MACE-MPA-0 (machine-learned potential) predicts that CN2Nb2V in P-6m2, No. 187 has a V/N of 10.4 Å³ per atom.

MACE-MPA-0 (machine-learned potential) gives MgZnO2 in R3m (+0.5% biaxial strain in the (0001) plane) a V/N of 12.4 Å³ per atom.

PET-MAD-S 1.6 (machine-learned potential) predicts that AsGa4N2P in I-42m, No. 121 (under biaxial strain of +1% in the (110) plane) has a V/N of 16.2 Å³ per atom.

EAM (force field) gives FePd in Pm-3m, No. 221 (remark: not the ground state) a V/N of 13.1 Å³ per atom.

DFT (PBEsol) predicts that hexagonal SZn (initialized in the wurtzite phase) has a V/N of 19.2 Å³ per atom. In experiments on it, the volume is 19.81 Å³/atom (diffraction).

DFT (PBE) gives ordered Zr0.25Hf0.75O2 in P-4m2, No. 115 a V/N of 14.4 Å³ per atom.

PBEsol+SOC predicts that Bi2PbTe4 in I-4m2, No. 119 (under 1.5 GPa) has a V/N of 34.0 Å³ per atom.

MACE-MPA-0 (machine-learned potential) predicts that CuPt-ordered GaP0.5As0.5 in R3m, No. 160 (under uniaxial strain of -1.5% in the [0001] direction) has a V/N of 22.0 Å³ per atom.

PET-OMat-S (machine-learned potential) gives Co4Fe7Pt3 in P4/mmm, No. 123 a V/N of 12.6 Å³ per atom.

LAK predicts that O6PbSr2Ti in Fm-3m, No. 225 has a V/N of 13.8 Å³ per atom.

PET-MAD-S 1.6+D3(BJ) (machine-learned potential) gives SSeW in P3m1, No. 156 (under uniaxial strain of -1.5% in the [11-20] direction) a V/N of 19.1 Å³ per atom.

DFT (PBEsol) gives Al6AsP5 in P3m1, No. 156 (under 3 GPa) a V/N of 20.1 Å³ per atom.

DFT (r2SCAN) predicts that Ba2CuTeSe6 in I4/m (at 1.5 GPa) has a V/N of 27.8 Å³ per atom.

PBE+D3(BJ) gives P2TeO8 in Pnnm (started as P21/c) a V/N of 12.3 Å³ per atom.

DFT (PBEsol) gives BiNbTe4 in Imma, No. 74 (under biaxial strain of +0.5% in the (010) plane) a V/N of 32.6 Å³ per atom.

DFT (PBE) predicts that MnNi5Pt6 in P4/mmm, No. 123 has a V/N of 13.6 Å³ per atom.

PBE+U predicts that Cr3La2LuO9 in P63cm, No. 185 has a V/N of 13.7 Å³ per atom.

DFT (PBE) predicts that GaMg6Sn in P4/mmm, No. 123 has a V/N of 21.6 Å³ per atom.

PBE+D4 predicts that AsIn3N2 in Imm2, No. 44 has a V/N of 19.4 Å³ per atom.

MACE-MPA-0+D3(BJ) (machine-learned potential) gives SiZrO4 in R-3m a V/N of 9.5 Å³ per atom. As measured, SiZrO4 (I41/amd) has a volume of 10.95 Å³/atom (diffraction).

DFT (PBEsol) predicts that 4H-CSi (starting from the P63mc structure) has a V/N of 10.3 Å³ per atom. In experiments on CSi (R3m), the volume is 10.36 Å³/atom (diffraction).

DFT (r2SCAN) predicts that Nb3Ru5TaTi in Pm, No. 6 has a V/N of 15.5 Å³ per atom.

DFT (PBEsol) predicts that Hf3N4 in Fd-3m, No. 227 has a V/N of 12.9 Å³ per atom. In experiments on Hf3N4 (I-43d), the volume is 10.75 Å³/atom (diffraction).

MACE-MPA-0 (machine-learned potential) predicts that NaLiTa2O6 in Pmm2 has a V/N of 12.7 Å³ per atom.